Simulation summary

Within TM, Hf3FeCo8 (R3m) is found to have an electronic DOS in a window of about ±0.4 eV centered on the Fermi energy of 1.112 states/eV per atom, a degree of spin polarisation around EF of -47.42 % and a highest spin moment of any atom of 2.738 μ_B. Within HSE06+D3(BJ), rhombohedral BSe (R-3m, #166) is found to have a strong-absorption edge at α = 10 × 10⁴ cm⁻¹ of 4.186 eV, a 589 nm reflectivity of 20.86 %, a RI at 589 nm of 2.682, a 589 nm extinction coefficient of 0.000, a RI at 193 nm of 3.803 and a 193 nm extinction coefficient of 1.778. Within GGA-PBEsol, a slab model of the (100) surface of TaAsO5 (ca. 10 Å thick, in the ordered crystal's own setting) is found to have a CBM depth below vacuum of 5.4 eV. Within HSE, a (100) film of Pd2Zn5 (about 13 Å thick, with Li for the outermost Zn) is found to have a vacuum work function of 3.5 eV. Mg2PbSnS4 (P2/m) was studied in HSE, where its calculated widest DOS gap near the Fermi level EF equals 1.107 eV and its calculated HOMO-LUMO gap equals 1.107 eV. A neutral Ru-on-Sn antisite in TiRuIrSn (I-4m2) (32-atom cell) was studied in r²SCAN, where its electronic DOS in a window of about ±0.4 eV centered on the Fermi energy equals 0.349 states/eV per atom. rhombohedral CaRuO3(11-20) (R-3c, #167) (11.0-Å-thick slab) was studied in r²SCAN (remark: doubtful), where its surface formation energy equals 1.4 J m-2. monoclinic MgZnHf2N4 (C2, #5) was studied in r²SCAN, where its atomic volume equals 14 Å3/atom. Within GGA-PBEsol, orthorhombic NiSi2P3(100) (Imm2, #44) (3.5-Å-thick slab) is found to have a calculated VBM–CBM gap of 0.0 eV. Within GGA-PBEsol, cubic MgZrPdAg (F-43m, #216) is found to have an electronic DOS in a window of about ±0.4 eV centered on the Fermi energy of 0.669 states/eV per atom. Mn_Cu (next to 6 Ag and 6 Cu) in tetragonal Ag2Cu3 (P42/m, #84) (site fraction 1/18) was studied in r²SCAN, where its electronic DOS in a window of about ±0.4 eV centered on the Fermi energy equals 0.288 states/eV per atom, its degree of spin polarisation around EF equals -4.77 %, its net spin magnetization integrated over the cell equals 4.337 μ_B and its highest spin moment of any atom equals 4.254 μ_B. trigonal CsInBiH(11-20) (P3m1, #156) (4.8-Å-thick slab) was studied in AM05, where its surface formation energy equals 0.3 J m-2. Neutral V_S (site 3 of 3) in monoclinic ZrSnS3Se (Cm, #8) (36-atom host supercell) was studied in rVV10, where its electronic DOS in a window of about ±0.4 eV centered on the Fermi energy equals 0.157 states/eV per atom. Within LDA, an isolated sheet of rhombohedral CaTlTeI (R3m, #160) (3L) is found to have a cleavage energy Ecl of 0.6 J m-2. hexagonal CaO(10-11) (P63/mmc, #194) (8.3-Å-thick slab) was studied in r²SCAN, where its calculated minimum direct band gap equals 2.776 eV. Measurements on bulk CaO (Fm-3m) find a smallest direct gap of 7.08 eV (assigned to Γ though others put the least direct gap at X, at an unstated temperature). monoclinic SrCO3(010) (P21/m, #11) (10.1-Å-thick slab) was studied in r²SCAN, where its surface formation energy equals 0.8 J m-2.